Compound, Space group, System, Theory, Remark, Result, experimental value
yttrium manganese aluminum silicide (Y3MnAl3Si2), "P-62m, #189", "(10-10) facet, film 17.7 angstroms in thickness", PBEsol+DMFT, not the ground state, largest long-lived d-shell local moment in the paramagnetic state 2.521 μB; maximum equal-time d-shell moment 2.910 μB, -
VCrRuGa, F-43m, -, WC, doubtful, N(E) within ~0.2 eV of E_F 0.679 states/eV per atom; mean Fermi velocity ⟨v_F⟩ 2.266 10⁵ m/s; spin polarization near the Fermi level -88.25 %; max. atomic spin moment m_s 2.340 μB, -
CaIr2Sn2, P4/nmm, "(110) surface, 4.4 Å film", HSE, -, computed VBM–CBM gap 0.00 eV, -
yttrium bismuth oxide (YBiO3), "R-3, #148", "(0001) facet, film 9.8 angstroms in thickness", WC, -, surface energy γ 0.95 J/m², -
In4NAs3, "P-4m2, #115", -, HISS, -, computed occupied-unoccupied gap 0.134 eV, -
manganese nickel sulfide (Mn5NiS8), "I-4m2, #119", "substitutional iron impurity at the manganese site (4-fold site), substitution level 1/10", vdW-DF-cx, -, N(E) within ~0.4 eV of E_F 0.588 states/eV per atom; spin polarization near the Fermi level -17.22 %; total spin magnetic moment of the cell 12.45 μB; max. atomic spin moment m_s 3.244 μB, -
Ca-Au-Ga compound Ca2AuGa, "Fm-3m, #225", -, GGA-PBEsol, -, formation energy from the elements -0.58 eV/atom, -
potassium silver fluoride (KAgF5), -, "thin film exposing the (100) face, ~13 Å thick, indexed on the ordered crystal's axes", HISS, -, N(E) within ~0.2 eV of E_F 0.058 states/eV per atom, -
Sc2CS, "P63/mmc, #194", "(11-20) facet, film 3.4 angstroms in thickness", HSE, -, electron affinity χ 2.45 eV, -
tantalum disulfide (TaS2), "R-3m, #166", "substitutional bismuth impurity at the sulfur site (site 1 of 2), substitution level 1/16", r2SCAN+D3(BJ), -, substitution energy 2.60 eV, -
silver iron tin sulfide (Ag2FeSnS4), "Pmn21, #31", -, GGA-PBEsol, not the ground state, formation energy from the elements -0.25 eV/atom, "Ag2FeSnS4 (I-42m): formation enthalpy = -345.3 kJ/mol (powder, 298 K, solid-state EMF at 450-514 K)"
MnSb4Se7, C2/m, -, HSE, not the ground state, max. atomic spin moment m_s 4.529 μB, -
Mg-Zr-Zn compound Mg2Zr2Zn, -, "thin film exposing the (001) face, thickness t ≈ 10 Å (ordered-cell indices), In substitution at the outermost Mg sites", optB88-vdW, -, computed VBM–CBM gap 0.00 eV, -
Ca-Ga compound CaGa4, "C2/m, #12", "(010) facet, film 12.1 angstroms in thickness", GGA-PBEsol, -, N(E) within ~0.2 eV of E_F 0.374 states/eV per atom, -
Al4PAs2Sb, "I-4, #82", -, r²SCAN, -, formation energy from the elements -0.53 eV/atom, -
francium lithium magnesium telluride (FrLiMgTe2), "I-4m2, #119", "neutral magnesium-on-lithium antisite, 25 atoms per supercell, pure elements as reference", PET-MAD-S 1.6 (machine-learned potential), -, defect formation energy 0.89 eV, -
hafnium zirconium nitride (HfZr3N2), "Amm2, #38", -, r2SCAN+SOC, -, N(E) within ~0.2 eV of E_F 0.426 states/eV per atom, -
Ni4Cu2Ag2InSn3, "Imm2, #44", -, GGA-PBEsol, -, formation energy from the elements -0.04 eV/atom, -
CdSnSb2, I-42d, -, LDA, -, Hill-averaged shear modulus G_H 21.02 GPa; Young's modulus (Voigt–Reuss–Hill average) 54.75 GPa; stiffness matrix element C11 65.35 GPa; stiffness matrix element C12 37.08 GPa; stiffness matrix element C13 36.76 GPa; stiffness matrix element C33 64.17 GPa, -
PtNi5Al6, P4/mmm, "neutral Ni vacancy (site 3 of 3), 48-atom cell", GGA-PBEsol, -, N(E) within ~0.4 eV of E_F 0.414 states/eV per atom, -
silver copper antimonide (AgCuSb), "P4/nmm, #129", "substitutional lead impurity at the antimony site, substitution level 1/8", HSE, doubtful: it includes the strain energy of another functional's geometry, substitution energy 0.32 eV, -
Sc8RuCu2, C2/m, "(110) surface, 13.4 Å film", r2SCAN+SOC, -, N(E) within ~0.2 eV of E_F 0.901 states/eV per atom, -
wurtzite-stannite MgCu2SiSe4, -, "substitutional tungsten impurity at the silicon site, dopant: W, 12.5%", r2SCAN+D3(BJ), -, total spin magnetic moment of the cell 2 μB; max. atomic spin moment m_s 1.233 μB, -
V2SnPtS7Te, "Cm, #8", -, HSE, -, total magnetic moment per atom 0.24 μ_B/atom, -